crystal	space group	case	method	remark	result	lab value
Hf$_5$Ir$_3$B	P6$_3$/mcm, no. 193	-	DFT-PBEsol	-	D$_{calc}$ 16.18 g cm⁻³; Fermi-level density of states 0.95 per eV per atom	-
HfNb4O8	P63/mmc	-	DFT-r2SCAN	-	incompressibility 171 GPa	-
Al$_{12}$O$_{17}$	Cmcm, no. 63	-	r2SCAN+rVV10	-	volume per atom 10.6 Å3/atom	-
(112)-oriented Hf$_2$TiO$_6$ surface	P2$_1$2$_1$2$_1$, no. 19	-	DFT-r2SCAN	-	specific surface energy 1.16 J/m²	-
YPa3V4WSi3O28	P1	-	r2SCAN+U	-	volume per atom 18.6 Å3/atom	-
CaPbCdF6	P-3m1	-	r2SCAN+rVV10	-	theoretical energy gap 3.56 eV	-
(H3O)Hg(HF)F3	P-3m1	-	r2SCAN+rVV10	-	magnetic moment per atom 0.00 μ_B/atom	-
NdBO3	Pnma	(101) surface, against: SiC	HSE06, as a correction to r2SCAN	4f levels left out	HSE06 depth of the valence band maximum below the vacuum level 6.74 eV; electron affinity (EA) from the HSE06 hybrid functional 0.35 eV	-
KRhP$_2$O$_7$	P2$_1$/c, no. 14	-	r2SCAN+rVV10	-	magnetic moment per atom 0.00 μ_B/atom	-
KCuHfS$_3$	Cmcm, no. 63	-	DD-r2SCANH with spin-orbit coupling	-	theoretical energy gap 1.91 eV	band gap = 1.7 eV (powder, diffuse reflectance)
CdMnO$_2$	R$\bar{3}$m, no. 166	-	r2SCAN+U	-	magnetic moment per atom 0.00 μ_B/atom	-
BaSc4Os2Sn	P4mm	-	r2SCAN+rVV10	-	volume per atom 26.5 Å3/atom	-